Calculated properties

Crystal; Symmetry; Theory; Remark; Result; measured
orthorhombic Zn2AlO2N; Cmc2_1; r²SCAN; -; "lattice thermal conductivity along a at 300 K by the Boltzmann equation in r2SCAN 23.57 W/(m K); lattice thermal conductivity along b at 300 K by the Boltzmann equation in r2SCAN 26.55 W/(m K); lattice thermal conductivity along c at 300 K by the Boltzmann equation in r2SCAN 26.25 W/(m K); free path beyond which half of the heat is carried at 300 K by the Boltzmann equation in r2SCAN 234.9 nm; mean lattice thermal conductivity with one isotope of each element at 300 K by the Boltzmann equation in r2SCAN 26.78 W/(m K); share of the heat-carrying phonons' scattering that is by four-phonon collisions at 300 K by the Boltzmann equation in r2SCAN 6.6 %"; -
Ruddlesden-Popper Sr2TiO4; I4/mmm; r²SCAN; -; "lattice thermal conductivity along a at 300 K by the Boltzmann equation in r2SCAN 6.57 W/(m K); lattice thermal conductivity along b at 300 K by the Boltzmann equation in r2SCAN 6.57 W/(m K); lattice thermal conductivity along c at 300 K by the Boltzmann equation in r2SCAN 5.06 W/(m K); free path beyond which half of the heat is carried at 300 K by the Boltzmann equation in r2SCAN 11.8 nm; mean lattice thermal conductivity with one isotope of each element at 300 K by the Boltzmann equation in r2SCAN 6.08 W/(m K); share of the heat-carrying phonons' scattering that is by four-phonon collisions at 300 K by the Boltzmann equation in r2SCAN 10.9 %"; Sr2TiO4 (I4/mmm): thermal conductivity = 2.9 W/(m K) (film, 200 nm, along c, 295 K, time-domain thermoreflectance)
Cs2ZnZrSe4; Fddd; r2SCAN+rVV10; -; "lattice thermal conductivity along a at 300 K by the Boltzmann equation in r2SCAN 1.40 W/(m K); lattice thermal conductivity along b at 300 K by the Boltzmann equation in r2SCAN 0.42 W/(m K); lattice thermal conductivity along c at 300 K by the Boltzmann equation in r2SCAN 0.26 W/(m K); free path beyond which half of the heat is carried at 300 K by the Boltzmann equation in r2SCAN 4.6 nm; mean lattice thermal conductivity with one isotope of each element at 300 K by the Boltzmann equation in r2SCAN 0.70 W/(m K); share of the heat-carrying phonons' scattering that is by four-phonon collisions at 300 K by the Boltzmann equation in r2SCAN 15.0 %"; -
tetragonal TiSn2O4; P4_2/mbc; r²SCAN; -; "lattice thermal conductivity along a at 300 K by the Boltzmann equation in r2SCAN 2.14 W/(m K); lattice thermal conductivity along b at 300 K by the Boltzmann equation in r2SCAN 2.14 W/(m K); lattice thermal conductivity along c at 300 K by the Boltzmann equation in r2SCAN 5.74 W/(m K); free path beyond which half of the heat is carried at 300 K by the Boltzmann equation in r2SCAN 24.7 nm; mean lattice thermal conductivity with one isotope of each element at 300 K by the Boltzmann equation in r2SCAN 3.38 W/(m K); share of the heat-carrying phonons' scattering that is by four-phonon collisions at 300 K by the Boltzmann equation in r2SCAN 13.0 %"; -
trigonal Sc4In2O9; P-3c1; r2SCAN+rVV10; -; "lattice thermal conductivity along a at 300 K by the Boltzmann equation in r2SCAN 10.14 W/(m K); lattice thermal conductivity along b at 300 K by the Boltzmann equation in r2SCAN 10.14 W/(m K); lattice thermal conductivity along c at 300 K by the Boltzmann equation in r2SCAN 10.70 W/(m K); free path beyond which half of the heat is carried at 300 K by the Boltzmann equation in r2SCAN 101.4 nm; mean lattice thermal conductivity with one isotope of each element at 300 K by the Boltzmann equation in r2SCAN 10.38 W/(m K); share of the heat-carrying phonons' scattering that is by four-phonon collisions at 300 K by the Boltzmann equation in r2SCAN 3.5 %"; -
Cu2In2Se3S; C2; r2SCAN+rVV10; -; "lattice thermal conductivity along a at 300 K by the Boltzmann equation in r2SCAN 7.34 W/(m K); lattice thermal conductivity along b at 300 K by the Boltzmann equation in r2SCAN 6.78 W/(m K); lattice thermal conductivity along c at 300 K by the Boltzmann equation in r2SCAN 6.94 W/(m K); free path beyond which half of the heat is carried at 300 K by the Boltzmann equation in r2SCAN 245.7 nm; mean lattice thermal conductivity with one isotope of each element at 300 K by the Boltzmann equation in r2SCAN 7.05 W/(m K); share of the heat-carrying phonons' scattering that is by four-phonon collisions at 300 K by the Boltzmann equation in r2SCAN 18.7 %"; -
orthorhombic Cd2SiO4; Pnma; r²SCAN; -; "lattice thermal conductivity along a at 300 K by the Boltzmann equation in r2SCAN 1.81 W/(m K); lattice thermal conductivity along b at 300 K by the Boltzmann equation in r2SCAN 2.39 W/(m K); lattice thermal conductivity along c at 300 K by the Boltzmann equation in r2SCAN 1.74 W/(m K); free path beyond which half of the heat is carried at 300 K by the Boltzmann equation in r2SCAN 38.8 nm; mean lattice thermal conductivity with one isotope of each element at 300 K by the Boltzmann equation in r2SCAN 1.99 W/(m K); share of the heat-carrying phonons' scattering that is by four-phonon collisions at 300 K by the Boltzmann equation in r2SCAN 24.9 %"; -
cubic ordered Mg0.75Zn0.25S; P-43m; r²SCAN; -; "lattice thermal conductivity along a at 300 K by the Boltzmann equation in r2SCAN 17.75 W/(m K); lattice thermal conductivity along b at 300 K by the Boltzmann equation in r2SCAN 17.75 W/(m K); lattice thermal conductivity along c at 300 K by the Boltzmann equation in r2SCAN 17.75 W/(m K); free path beyond which half of the heat is carried at 300 K by the Boltzmann equation in r2SCAN 70.5 nm; mean lattice thermal conductivity with one isotope of each element at 300 K by the Boltzmann equation in r2SCAN 18.68 W/(m K); share of the heat-carrying phonons' scattering that is by four-phonon collisions at 300 K by the Boltzmann equation in r2SCAN 8.8 %"; -
orthorhombic ZnSeO3; Pnma; r²SCAN; -; "lattice thermal conductivity along a at 300 K by the Boltzmann equation in r2SCAN 2.02 W/(m K); lattice thermal conductivity along b at 300 K by the Boltzmann equation in r2SCAN 2.19 W/(m K); lattice thermal conductivity along c at 300 K by the Boltzmann equation in r2SCAN 1.76 W/(m K); free path beyond which half of the heat is carried at 300 K by the Boltzmann equation in r2SCAN 5.6 nm; mean lattice thermal conductivity with one isotope of each element at 300 K by the Boltzmann equation in r2SCAN 2.01 W/(m K); share of the heat-carrying phonons' scattering that is by four-phonon collisions at 300 K by the Boltzmann equation in r2SCAN 13.5 %"; -
trigonal SrTiTeO6; P312; r²SCAN; -; "lattice thermal conductivity along a at 300 K by the Boltzmann equation in r2SCAN 6.93 W/(m K); lattice thermal conductivity along b at 300 K by the Boltzmann equation in r2SCAN 6.93 W/(m K); lattice thermal conductivity along c at 300 K by the Boltzmann equation in r2SCAN 4.05 W/(m K); free path beyond which half of the heat is carried at 300 K by the Boltzmann equation in r2SCAN 27.4 nm; mean lattice thermal conductivity with one isotope of each element at 300 K by the Boltzmann equation in r2SCAN 6.01 W/(m K); share of the heat-carrying phonons' scattering that is by four-phonon collisions at 300 K by the Boltzmann equation in r2SCAN 5.0 %"; -
AgCdAlTe3; Cm; r²SCAN; -; "lattice thermal conductivity along a at 300 K by the Boltzmann equation in r2SCAN 1.85 W/(m K); lattice thermal conductivity along b at 300 K by the Boltzmann equation in r2SCAN 2.24 W/(m K); lattice thermal conductivity along c at 300 K by the Boltzmann equation in r2SCAN 1.85 W/(m K); free path beyond which half of the heat is carried at 300 K by the Boltzmann equation in r2SCAN 86.3 nm; mean lattice thermal conductivity with one isotope of each element at 300 K by the Boltzmann equation in r2SCAN 1.96 W/(m K); share of the heat-carrying phonons' scattering that is by four-phonon collisions at 300 K by the Boltzmann equation in r2SCAN 26.0 %"; -
rhombohedral MgZnTeSe; R3m; r²SCAN; -; "lattice thermal conductivity along a at 300 K by the Boltzmann equation in r2SCAN 15.22 W/(m K); lattice thermal conductivity along b at 300 K by the Boltzmann equation in r2SCAN 15.22 W/(m K); lattice thermal conductivity along c at 300 K by the Boltzmann equation in r2SCAN 11.43 W/(m K); free path beyond which half of the heat is carried at 300 K by the Boltzmann equation in r2SCAN 96.2 nm; mean lattice thermal conductivity with one isotope of each element at 300 K by the Boltzmann equation in r2SCAN 14.70 W/(m K); share of the heat-carrying phonons' scattering that is by four-phonon collisions at 300 K by the Boltzmann equation in r2SCAN 15.0 %"; -
rhombohedral MgPdF6; R-3; r²SCAN; -; "lattice thermal conductivity along a at 300 K by the Boltzmann equation in r2SCAN 9.02 W/(m K); lattice thermal conductivity along b at 300 K by the Boltzmann equation in r2SCAN 9.02 W/(m K); lattice thermal conductivity along c at 300 K by the Boltzmann equation in r2SCAN 12.97 W/(m K); free path beyond which half of the heat is carried at 300 K by the Boltzmann equation in r2SCAN 41.1 nm; mean lattice thermal conductivity with one isotope of each element at 300 K by the Boltzmann equation in r2SCAN 10.41 W/(m K); share of the heat-carrying phonons' scattering that is by four-phonon collisions at 300 K by the Boltzmann equation in r2SCAN 8.9 %"; -
Ruddlesden–Popper Sr3Sn2O7; Cmc2_1; r²SCAN; -; "lattice thermal conductivity along a at 300 K by the Boltzmann equation in r2SCAN 2.05 W/(m K); lattice thermal conductivity along b at 300 K by the Boltzmann equation in r2SCAN 2.51 W/(m K); lattice thermal conductivity along c at 300 K by the Boltzmann equation in r2SCAN 2.78 W/(m K); free path beyond which half of the heat is carried at 300 K by the Boltzmann equation in r2SCAN 26.3 nm; mean lattice thermal conductivity with one isotope of each element at 300 K by the Boltzmann equation in r2SCAN 2.45 W/(m K); share of the heat-carrying phonons' scattering that is by four-phonon collisions at 300 K by the Boltzmann equation in r2SCAN 13.5 %"; -
orthorhombic Nd2GaSe; Cmcm; r2SCAN+rVV10; "without scattering by electrons; metallic, and in good metals electrons carry most of the heat; the lattice part leaves out scattering by electrons, so may be too high"; "lattice thermal conductivity along a at 300 K by the Boltzmann equation in r2SCAN 7.33 W/(m K); lattice thermal conductivity along b at 300 K by the Boltzmann equation in r2SCAN 3.53 W/(m K); lattice thermal conductivity along c at 300 K by the Boltzmann equation in r2SCAN 7.29 W/(m K); mean lattice thermal conductivity with one isotope of each element at 300 K by the Boltzmann equation in r2SCAN 6.20 W/(m K); lattice thermal conductivity in its best direction at 300 K by the Boltzmann equation in r2SCAN 7.33 W/(m K)"; -
tetragonal Li2HgSiTe4; I-42m; r2SCAN+rVV10; -; "lattice thermal conductivity along a at 300 K by the Boltzmann equation in r2SCAN 1.60 W/(m K); lattice thermal conductivity along b at 300 K by the Boltzmann equation in r2SCAN 1.60 W/(m K); lattice thermal conductivity along c at 300 K by the Boltzmann equation in r2SCAN 1.08 W/(m K); free path beyond which half of the heat is carried at 300 K by the Boltzmann equation in r2SCAN 12.7 nm; mean lattice thermal conductivity with one isotope of each element at 300 K by the Boltzmann equation in r2SCAN 1.45 W/(m K); share of the heat-carrying phonons' scattering that is by four-phonon collisions at 300 K by the Boltzmann equation in r2SCAN 24.8 %"; -
AgCoF6; P-1; r²SCAN; without scattering by spins; "lattice thermal conductivity along a at 300 K by the Boltzmann equation in r2SCAN 4.02 W/(m K); lattice thermal conductivity along b at 300 K by the Boltzmann equation in r2SCAN 2.67 W/(m K); lattice thermal conductivity along c at 300 K by the Boltzmann equation in r2SCAN 5.64 W/(m K); mean lattice thermal conductivity with one isotope of each element at 300 K by the Boltzmann equation in r2SCAN 3.73 W/(m K); lattice thermal conductivity in its best direction at 300 K by the Boltzmann equation in r2SCAN 5.68 W/(m K)"; -
rhombohedral Sr6CdHf(BO3)6; R-3; r²SCAN; -; "lattice thermal conductivity along a at 300 K by the Boltzmann equation in r2SCAN 1.48 W/(m K); lattice thermal conductivity along b at 300 K by the Boltzmann equation in r2SCAN 1.48 W/(m K); lattice thermal conductivity along c at 300 K by the Boltzmann equation in r2SCAN 1.79 W/(m K); free path beyond which half of the heat is carried at 300 K by the Boltzmann equation in r2SCAN 18.4 nm; mean lattice thermal conductivity with one isotope of each element at 300 K by the Boltzmann equation in r2SCAN 1.59 W/(m K); share of the heat-carrying phonons' scattering that is by four-phonon collisions at 300 K by the Boltzmann equation in r2SCAN 8.9 %"; -
wolframite-type ScTaO4; P2/c; r²SCAN; -; "lattice thermal conductivity along a at 300 K by the Boltzmann equation in r2SCAN 9.72 W/(m K); lattice thermal conductivity along b at 300 K by the Boltzmann equation in r2SCAN 6.75 W/(m K); lattice thermal conductivity along c at 300 K by the Boltzmann equation in r2SCAN 11.87 W/(m K); free path beyond which half of the heat is carried at 300 K by the Boltzmann equation in r2SCAN 42.0 nm; mean lattice thermal conductivity with one isotope of each element at 300 K by the Boltzmann equation in r2SCAN 9.45 W/(m K); share of the heat-carrying phonons' scattering that is by four-phonon collisions at 300 K by the Boltzmann equation in r2SCAN 3.3 %"; -
stannite-type CuZn2GaS4; -; r²SCAN; -; "lattice thermal conductivity along a at 300 K by the Boltzmann equation in r2SCAN 15.75 W/(m K); lattice thermal conductivity along b at 300 K by the Boltzmann equation in r2SCAN 15.75 W/(m K); lattice thermal conductivity along c at 300 K by the Boltzmann equation in r2SCAN 16.87 W/(m K); free path beyond which half of the heat is carried at 300 K by the Boltzmann equation in r2SCAN 308.7 nm; mean lattice thermal conductivity with one isotope of each element at 300 K by the Boltzmann equation in r2SCAN 16.36 W/(m K); share of the heat-carrying phonons' scattering that is by four-phonon collisions at 300 K by the Boltzmann equation in r2SCAN 15.0 %"; -
Ca2NdNbO6; Pc; r²SCAN; -; "lattice thermal conductivity along a at 300 K by the Boltzmann equation in r2SCAN 1.69 W/(m K); lattice thermal conductivity along b at 300 K by the Boltzmann equation in r2SCAN 1.54 W/(m K); lattice thermal conductivity along c at 300 K by the Boltzmann equation in r2SCAN 1.69 W/(m K); free path beyond which half of the heat is carried at 300 K by the Boltzmann equation in r2SCAN 21.8 nm; mean lattice thermal conductivity with one isotope of each element at 300 K by the Boltzmann equation in r2SCAN 1.64 W/(m K); share of the heat-carrying phonons' scattering that is by four-phonon collisions at 300 K by the Boltzmann equation in r2SCAN 21.2 %"; -
orthorhombic CaAgVO4; Pnma; r²SCAN; -; "lattice thermal conductivity along a at 300 K by the Boltzmann equation in r2SCAN 2.28 W/(m K); lattice thermal conductivity along b at 300 K by the Boltzmann equation in r2SCAN 1.53 W/(m K); lattice thermal conductivity along c at 300 K by the Boltzmann equation in r2SCAN 1.51 W/(m K); free path beyond which half of the heat is carried at 300 K by the Boltzmann equation in r2SCAN 3.7 nm; mean lattice thermal conductivity with one isotope of each element at 300 K by the Boltzmann equation in r2SCAN 1.79 W/(m K); share of the heat-carrying phonons' scattering that is by four-phonon collisions at 300 K by the Boltzmann equation in r2SCAN 22.5 %"; -
tetragonal CaB2C2; I4/mcm; r2SCAN+rVV10; -; "lattice thermal conductivity along a at 300 K by the Boltzmann equation in r2SCAN 46.66 W/(m K); lattice thermal conductivity along b at 300 K by the Boltzmann equation in r2SCAN 46.66 W/(m K); lattice thermal conductivity along c at 300 K by the Boltzmann equation in r2SCAN 15.59 W/(m K); free path beyond which half of the heat is carried at 300 K by the Boltzmann equation in r2SCAN 26.2 nm; mean lattice thermal conductivity with one isotope of each element at 300 K by the Boltzmann equation in r2SCAN 40.74 W/(m K); share of the heat-carrying phonons' scattering that is by four-phonon collisions at 300 K by the Boltzmann equation in r2SCAN 7.0 %"; -
tetragonal BeCdSn2Sb4; I-42m; r2SCAN+rVV10; without scattering by electrons; "lattice thermal conductivity along a at 300 K by the Boltzmann equation in r2SCAN 11.17 W/(m K); lattice thermal conductivity along b at 300 K by the Boltzmann equation in r2SCAN 11.17 W/(m K); lattice thermal conductivity along c at 300 K by the Boltzmann equation in r2SCAN 9.63 W/(m K); mean lattice thermal conductivity with one isotope of each element at 300 K by the Boltzmann equation in r2SCAN 10.85 W/(m K); lattice thermal conductivity in its best direction at 300 K by the Boltzmann equation in r2SCAN 11.17 W/(m K)"; -
rhombohedral Ho3ScO6; R-3; r²SCAN; -; "lattice thermal conductivity along a at 300 K by the Boltzmann equation in r2SCAN 12.96 W/(m K); lattice thermal conductivity along b at 300 K by the Boltzmann equation in r2SCAN 12.96 W/(m K); lattice thermal conductivity along c at 300 K by the Boltzmann equation in r2SCAN 11.36 W/(m K); free path beyond which half of the heat is carried at 300 K by the Boltzmann equation in r2SCAN 136.0 nm; mean lattice thermal conductivity with one isotope of each element at 300 K by the Boltzmann equation in r2SCAN 12.43 W/(m K); share of the heat-carrying phonons' scattering that is by four-phonon collisions at 300 K by the Boltzmann equation in r2SCAN 2.4 %"; -
rhombohedral Y3ScO6; R-3; r2SCAN+rVV10; -; "lattice thermal conductivity along a at 300 K by the Boltzmann equation in r2SCAN 13.96 W/(m K); lattice thermal conductivity along b at 300 K by the Boltzmann equation in r2SCAN 13.96 W/(m K); lattice thermal conductivity along c at 300 K by the Boltzmann equation in r2SCAN 12.42 W/(m K); free path beyond which half of the heat is carried at 300 K by the Boltzmann equation in r2SCAN 101.5 nm; mean lattice thermal conductivity with one isotope of each element at 300 K by the Boltzmann equation in r2SCAN 13.45 W/(m K); share of the heat-carrying phonons' scattering that is by four-phonon collisions at 300 K by the Boltzmann equation in r2SCAN 2.0 %"; -
Na2Ti6O13; C2/m; r²SCAN; -; "lattice thermal conductivity along a at 300 K by the Boltzmann equation in r2SCAN 1.26 W/(m K); lattice thermal conductivity along b at 300 K by the Boltzmann equation in r2SCAN 2.54 W/(m K); lattice thermal conductivity along c at 300 K by the Boltzmann equation in r2SCAN 2.27 W/(m K); free path beyond which half of the heat is carried at 300 K by the Boltzmann equation in r2SCAN 1.4 nm; mean lattice thermal conductivity with one isotope of each element at 300 K by the Boltzmann equation in r2SCAN 2.04 W/(m K); share of the heat-carrying phonons' scattering that is by four-phonon collisions at 300 K by the Boltzmann equation in r2SCAN 18.0 %"; -
orthorhombic Ba2La3NdCu2O10; Amm2; r2SCAN+rVV10; without scattering by spins; "lattice thermal conductivity along a at 300 K by the Boltzmann equation in r2SCAN 3.76 W/(m K); lattice thermal conductivity along b at 300 K by the Boltzmann equation in r2SCAN 3.27 W/(m K); lattice thermal conductivity along c at 300 K by the Boltzmann equation in r2SCAN 3.42 W/(m K); mean lattice thermal conductivity with one isotope of each element at 300 K by the Boltzmann equation in r2SCAN 3.49 W/(m K); lattice thermal conductivity in its best direction at 300 K by the Boltzmann equation in r2SCAN 3.76 W/(m K)"; -
stannite Cu2ZnSiTe4; -; r2SCAN+rVV10; -; "lattice thermal conductivity along a at 300 K by the Boltzmann equation in r2SCAN 10.02 W/(m K); lattice thermal conductivity along b at 300 K by the Boltzmann equation in r2SCAN 10.02 W/(m K); lattice thermal conductivity along c at 300 K by the Boltzmann equation in r2SCAN 8.03 W/(m K); free path beyond which half of the heat is carried at 300 K by the Boltzmann equation in r2SCAN 154.6 nm; mean lattice thermal conductivity with one isotope of each element at 300 K by the Boltzmann equation in r2SCAN 9.60 W/(m K); share of the heat-carrying phonons' scattering that is by four-phonon collisions at 300 K by the Boltzmann equation in r2SCAN 17.0 %"; -
arsenopyrite-type RuSbTe; -; r2SCAN+rVV10; -; "lattice thermal conductivity along a at 300 K by the Boltzmann equation in r2SCAN 18.88 W/(m K); lattice thermal conductivity along b at 300 K by the Boltzmann equation in r2SCAN 19.50 W/(m K); lattice thermal conductivity along c at 300 K by the Boltzmann equation in r2SCAN 19.48 W/(m K); free path beyond which half of the heat is carried at 300 K by the Boltzmann equation in r2SCAN 94.1 nm; mean lattice thermal conductivity with one isotope of each element at 300 K by the Boltzmann equation in r2SCAN 20.15 W/(m K); share of the heat-carrying phonons' scattering that is by four-phonon collisions at 300 K by the Boltzmann equation in r2SCAN 2.8 %"; -
monoclinic Ca5Si2N6; C2/m; r²SCAN; -; "lattice thermal conductivity along a at 300 K by the Boltzmann equation in r2SCAN 2.23 W/(m K); lattice thermal conductivity along b at 300 K by the Boltzmann equation in r2SCAN 1.63 W/(m K); lattice thermal conductivity along c at 300 K by the Boltzmann equation in r2SCAN 1.86 W/(m K); free path beyond which half of the heat is carried at 300 K by the Boltzmann equation in r2SCAN 2.2 nm; mean lattice thermal conductivity with one isotope of each element at 300 K by the Boltzmann equation in r2SCAN 1.95 W/(m K); share of the heat-carrying phonons' scattering that is by four-phonon collisions at 300 K by the Boltzmann equation in r2SCAN 11.1 %"; -
defect chalcopyrite ZnGa2S4; I-4; r²SCAN; -; "lattice thermal conductivity along a at 300 K by the Boltzmann equation in r2SCAN 13.67 W/(m K); lattice thermal conductivity along b at 300 K by the Boltzmann equation in r2SCAN 13.67 W/(m K); lattice thermal conductivity along c at 300 K by the Boltzmann equation in r2SCAN 18.24 W/(m K); free path beyond which half of the heat is carried at 300 K by the Boltzmann equation in r2SCAN 176.7 nm; mean lattice thermal conductivity with one isotope of each element at 300 K by the Boltzmann equation in r2SCAN 15.71 W/(m K); share of the heat-carrying phonons' scattering that is by four-phonon collisions at 300 K by the Boltzmann equation in r2SCAN 7.7 %"; -